Calculated properties

| Formula | Space group | Theory | Volume [A^3/atom] | measured |
|---|---|---|---|---|
| BaCoO3 | Cmcm | r2SCAN+rVV10 | 14.7 | BaCoO3 (P-6m2): volume = 13.11 Å³/atom (diffraction) |
| GaAl4N2P3 | I-4m2 | r2SCAN | 15.8 | - |